| formula | symmetry | expt. | theory | result |
|---|---|---|---|---|
| Ca2Co2Ir3B4 | Fmmm, No. 69 | - | DFT-r2SCAN | plasma frequency ωp 3.26 eV; Fermi-surface rms average of vF 3.36 ×10⁵ m/s; electrical resistivity times electron MFP 17.4 ×10⁻¹⁶ Ω m²; min. plasma freq. 3.04 eV; ħω_p (max) 3.58 eV; ρ0λ along the best axis 15.1 ×10⁻¹⁶ Ω m² |
| Hf4AuZn3 | Pmm2, No. 25 | - | DFT-r2SCAN | Hf 5d orbital occupancy per atom 3.3; normalized first moment of the occupied Hf 5d projected density of states about EF -1.82 eV; Au 5d orbital occupancy per atom 9.5; normalized first moment of the occupied Au 5d projected density of states about EF -5.56 eV; Zn 3d orbital occupancy per atom 9.9; normalized first moment of the occupied Zn 3d projected density of states about EF -7.37 eV |
| Mo5Re24 | I-43m | - | DFT-r2SCAN | 400–700 nm absorption cross section per volume of a sphere in water in the small-particle limit 8.7 μm²/μm³; 700–1350 nm absorption cross section per volume of a sphere in water in the small-particle limit 2.9 μm²/μm³ |
| LaCu4Au8 | I4/mmm, No. 139 | - | DFT-r2SCAN | bulk modulus K 133 GPa |
| Ba4BiSbO | I4mm, No. 107 | - | r²SCAN+rVV10 | bismuth electric field gradient (Vzz) -7.75 ×10²¹ V/m²; Bi quadrupolar asymmetry parameter ηQ 0.00; Bi NQCC (absolute value) 79.1 MHz; position of the highest-frequency peak in the bismuth NQR spectrum 13.2 MHz; antimony electric field gradient (Vzz) -2.72 ×10²¹ V/m²; Sb quadrupolar asymmetry parameter ηQ 0.00 |
| La2RhPtIn4 | Amm2, No. 38 | - | DFT-r2SCAN | average La Bader charge 1.43 e; average Rh Bader charge -1.20 e; average Pt Bader charge -1.56 e; average In Bader charge -0.02 e |
| MnNbPdSe4 | Cm, No. 8 | - | DFT-r2SCAN | average Mn Bader charge 1.13 e; average Pd Bader charge 0.04 e; average Nb Bader charge 1.62 e; average Se Bader charge -0.70 e |
| MgZr4Te8 | C2/m, No. 12 | - | r²SCAN+rVV10 | shear modulus G 26.9 GPa; Young's modulus E 65.9 GPa; Poisson's ratio (μ) 0.22; density ρ 6.13 g/cc; hydrostatic bulk modulus 38.8 GPa; elastic anisotropy (universal index) 0.38 |
| ZnInCrSe4 | Imma, No. 74 | - | DFT-r2SCAN | average Zn Bader charge 0.86 e; average In Bader charge 1.27 e; average Cr Bader charge 1.30 e; average Se Bader charge -0.86 e |
| lanthanum monosilicide (LaSi) | Cmcm, No. 63 | LaSi (Pnma): volume 25.16 Å³/atom (diffraction) | DFT-r2SCAN | cell volume per atom 25.8 Å³ per atom |
| NaLiZnP2O7 | C222_1, No. 20 | - | DFT-r2SCAN | sodium electric field gradient (Vzz) 1.40 ×10²¹ V/m²; Na quadrupolar asymmetry parameter ηQ 0.63; Na NQCC (absolute value) 3.53 MHz; position of the highest-frequency peak in the sodium NQR spectrum 1.88 MHz; lithium electric field gradient (Vzz) 0.096 ×10²¹ V/m²; Li quadrupolar asymmetry parameter ηQ 0.14 |
| Ca3GeSe4 | Pmm2 | - | r²SCAN+rVV10 | 11 component of the elastic stiffness tensor in Voigt notation 102 GPa; 12 component of the elastic stiffness tensor in Voigt notation 17.3 GPa; 13 component of the elastic stiffness tensor in Voigt notation 42.1 GPa; 22 component of the elastic stiffness tensor in Voigt notation 125 GPa; 23 component of the elastic stiffness tensor in Voigt notation 15.1 GPa; 33 component of the elastic stiffness tensor in Voigt notation 91.5 GPa |